DFT results

CaAs (No. 189), +1% axial strain in the [0001] direction / DFT (r2SCAN) / a-axis length 7.857 Å / c-axis lattice parameter 5.985 Å / density 3.580 g cm⁻³ / mean distance to the closest neighbouring atom 2.778 Å / min. As–1NN distance 2.503 Å / maximum first-shell As–neighbour separation r_max 2.566 Å; vs measured: unstrained CaAs (P-62m): a = 7.858, c = 5.921 Å (diffraction)
BaSrAu2S2F2 (P4mm) / DFT (r2SCAN) / a-axis length 4.166 Å / c-axis lattice parameter 9.113 Å / density 7.572 g cm⁻³ / mean distance to the closest neighbouring atom 2.604 Å
TaMoN (P4/nmm), at 3 GPa / DFT (r2SCAN) / a-axis length 3.073 Å / c-axis lattice parameter 7.802 Å / density 13.12 g cm⁻³ / mean distance to the closest neighbouring atom 2.190 Å / min. Mo–1NN distance 2.185 Å / maximum first-shell Mo–neighbour separation r_max 2.185 Å; vs measured: TaMoN (Z phase, filled θ-CuTi type, P4/nmm) at ambient pressure: a = 3.081, c = 7.8 Å
ScBi3Sb2Te9 (P3m1), +1% uniaxial strain along [11-20] / HSE06+D3 / a-axis length 4.299 Å / c-axis lattice parameter 30.87 Å / density 6.894 g cm⁻³ / mean distance to the closest neighbouring atom 3.014 Å / min. Te–1NN distance 2.868 Å / maximum first-shell Te–neighbour separation r_max 3.289 Å
LaIrPdSb2 (P4/nmm) / DFT (r2SCAN) / a-axis length 4.635 Å / c-axis lattice parameter 10.43 Å / density 10.09 g cm⁻³ / mean distance to the closest neighbouring atom 2.798 Å / min. Ir–1NN distance 2.598 Å / maximum first-shell Ir–neighbour separation r_max 2.617 Å
Lu4CO3 (No. 65), -3% (001) biaxial strain / DFT (r2SCAN) / a-axis length 6.506 Å / b-axis lattice constant 9.189 Å / c-axis lattice parameter 3.424 Å / density 12.33 g cm⁻³ / mean distance to the closest neighbouring atom 2.292 Å / min. O–1NN distance 2.298 Å
Cu2CsP (No. 141), external pressure of 0.5 GPa / hybrid DFT (HSE06) / a-axis length 7.638 Å / c-axis lattice parameter 8.322 Å / density 3.980 g cm⁻³ / mean distance to the closest neighbouring atom 2.546 Å / min. Cu–1NN distance 2.175 Å / maximum first-shell Cu–neighbour separation r_max 2.175 Å
CmS2 (No. 11) / DFT (PBEsol) / a-axis length 3.860 Å / b-axis lattice constant 3.844 Å / c-axis lattice parameter 7.907 Å / density 8.808 g cm⁻³ / mean distance to the closest neighbouring atom 2.786 Å / β (conventional cell) 90.17 degrees
AuAsS (No. 29), +1.5% (001) biaxial strain / HSE06+D3 / a-axis length 8.156 Å / b-axis lattice constant 5.887 Å / c-axis lattice parameter 5.616 Å / density 7.487 g cm⁻³ / mean distance to the closest neighbouring atom 2.310 Å / min. As–1NN distance 2.259 Å
GeAs4STe6 (No. 164) / r²SCAN+rVV10 / a-axis length 4.013 Å / c-axis lattice parameter 23.06 Å / density 6.043 g cm⁻³ / mean distance to the closest neighbouring atom 2.825 Å / min. Te–1NN distance 2.810 Å / maximum first-shell Te–neighbour separation r_max 2.988 Å
Zr3TiC2Sn2 (P3m1) / DFT (r2SCAN) / a-axis length 3.326 Å / c-axis lattice parameter 14.43 Å / density 7.002 g cm⁻³ / mean distance to the closest neighbouring atom 2.456 Å / min. Ti–1NN distance 2.188 Å / maximum first-shell Ti–neighbour separation r_max 2.188 Å
MnMg3O4 (No. 47) / DFT (PBEsol) / a-axis length 3.002 Å / b-axis lattice constant 4.260 Å / c-axis lattice parameter 6.055 Å / density 4.114 g cm⁻³ / mean distance to the closest neighbouring atom 2.109 Å
NaHCl2 (Pnnm) / hybrid DFT (HSE06) / a-axis length 5.881 Å / b-axis lattice constant 6.947 Å / density 1.834 g cm⁻³ / mean distance to the closest neighbouring atom 1.871 Å / min. Cl–1NN distance 1.549 Å / maximum first-shell Cl–neighbour separation r_max 1.549 Å
Sr4TeSe3 (No. 123) / hybrid DFT (HSE06) / a-axis length 4.520 Å / c-axis lattice parameter 12.76 Å / density 4.556 g cm⁻³ / mean distance to the closest neighbouring atom 3.134 Å
FeRu2V5 (No. 139), +2% axial strain in the [001] direction / DFT (r2SCAN) / a-axis length 4.135 Å / c-axis lattice parameter 12.06 Å / density 8.254 g cm⁻³ / mean distance to the closest neighbouring atom 2.536 Å / min. V–1NN distance 2.519 Å / maximum first-shell V–neighbour separation r_max 3.155 Å
In3Ga4P5As2 (No. 160), -1.5% (0001) biaxial strain / DFT (r2SCAN) / a-axis length 3.972 Å / c-axis lattice parameter 69.99 Å / density 4.835 g cm⁻³ / mean distance to the closest neighbouring atom 2.411 Å / min. P–1NN distance 2.346 Å / maximum first-shell P–neighbour separation r_max 2.553 Å
Ag8Ta (No. 139), +0.8% (001) biaxial strain / DFT (PBEsol) / a-axis length 8.896 Å / c-axis lattice parameter 3.825 Å / density 11.45 g cm⁻³ / mean distance to the closest neighbouring atom 2.823 Å / min. Ag–1NN distance 2.817 Å / maximum first-shell Ag–neighbour separation r_max 2.991 Å
SnLi4SiS6 (No. 1), +1.5% axial strain in the [100] direction / hybrid DFT (HSE06) / a-axis length 6.584 Å / b-axis lattice constant 6.694 Å / c-axis lattice parameter 6.807 Å / density 2.429 g cm⁻³ / mean distance to the closest neighbouring atom 2.262 Å / min. S–1NN distance 2.076 Å
GeSi5 (C222) / DFT (r2SCAN) / a-axis length 5.474 Å / b-axis lattice constant 16.42 Å / c-axis lattice parameter 5.473 Å / density 2.877 g cm⁻³ / mean distance to the closest neighbouring atom 2.363 Å
Mg4Au3Ga (R-3m) / DFT (r2SCAN) / a-axis length 4.633 Å / c-axis lattice parameter 22.75 Å / density 8.931 g cm⁻³ / mean distance to the closest neighbouring atom 2.804 Å
GaIn5P6 (No. 156), -1% (0001) biaxial strain / DFT (r2SCAN) / a-axis length 4.071 Å / c-axis lattice parameter 20.43 Å / density 4.698 g cm⁻³ / mean distance to the closest neighbouring atom 2.491 Å / min. P–1NN distance 2.369 Å / maximum first-shell P–neighbour separation r_max 2.566 Å
La4SbAs2Te (No. 10) / DFT (r2SCAN) / a-axis length 7.757 Å / b-axis lattice constant 4.479 Å / c-axis lattice parameter 7.838 Å / density 6.167 g cm⁻³ / mean distance to the closest neighbouring atom 3.131 Å / β (conventional cell) 109.2 degrees
PtSrP6 (No. 12) / DFT (r2SCAN) / a-axis length 8.329 Å / b-axis lattice constant 8.031 Å / c-axis lattice parameter 6.212 Å / density 4.468 g cm⁻³ / mean distance to the closest neighbouring atom 2.358 Å / β (conventional cell) 123.1 degrees
Al3Ti2W (No. 38), +2.4% axial strain in the [001] direction / DFT (r2SCAN) / a-axis length 4.056 Å / b-axis lattice constant 3.664 Å / c-axis lattice parameter 12.71 Å / density 6.338 g cm⁻³ / mean distance to the closest neighbouring atom 2.733 Å / min. W–1NN distance 2.733 Å
HgMgBa2As4 (No. 119) / DFT (r2SCAN) / a-axis length 4.248 Å / c-axis lattice parameter 23.94 Å / density 6.144 g cm⁻³ / mean distance to the closest neighbouring atom 2.956 Å
Si3Ge6C (R3m), +1% uniaxial strain along [0001] / DFT (r2SCAN) / a-axis length 3.819 Å / c-axis lattice parameter 47.34 Å / density 4.433 g cm⁻³ / mean distance to the closest neighbouring atom 2.274 Å / min. Ge–1NN distance 2.285 Å / maximum first-shell Ge–neighbour separation r_max 2.477 Å
N (No. 167), external pressure of 0.5 GPa / HSE06+D3 (remark: doubtful: the pseudopotential, basis or grid may have caused an error) / a-axis length 9.174 Å / density 1.215 g cm⁻³; vs measured: N2 (solid) at ambient pressure: density 1.026 g/cm³ (solid)
RhIr3La2Ge4 (No. 115) / DFT (r2SCAN) / a-axis length 4.297 Å / c-axis lattice parameter 10.13 Å / density 11.07 g cm⁻³ / mean distance to the closest neighbouring atom 2.645 Å / min. Ir–1NN distance 2.474 Å / maximum first-shell Ir–neighbour separation r_max 2.511 Å
Ga2Ti5N3 (No. 166), external pressure of 2 GPa / DFT (r2SCAN) / a-axis length 2.990 Å / c-axis lattice parameter 46.97 Å / density 5.766 g cm⁻³ / mean distance to the closest neighbouring atom 2.213 Å / min. Ga–1NN distance 2.749 Å / maximum first-shell Ga–neighbour separation r_max 2.990 Å
Cd5Se4Te (R3m) / hybrid DFT (HSE06) / a-axis length 4.403 Å / c-axis lattice parameter 53.98 Å / density 5.527 g cm⁻³ / mean distance to the closest neighbouring atom 2.675 Å / min. Se–1NN distance 2.653 Å / maximum first-shell Se–neighbour separation r_max 2.681 Å
AlMo2Ti3 (No. 123) / DFT (r2SCAN) / a-axis length 3.230 Å / c-axis lattice parameter 9.201 Å / density 6.270 g cm⁻³ / mean distance to the closest neighbouring atom 2.707 Å / min. Al–1NN distance 2.813 Å / maximum first-shell Al–neighbour separation r_max 3.230 Å
Ga2In2PSb3 (No. 156), external pressure of 4 GPa / DFT (r2SCAN) / a-axis length 4.253 Å / c-axis lattice parameter 14.20 Å / density 5.711 g cm⁻³ / mean distance to the closest neighbouring atom 2.595 Å / min. Ga–1NN distance 2.527 Å / maximum first-shell Ga–neighbour separation r_max 2.624 Å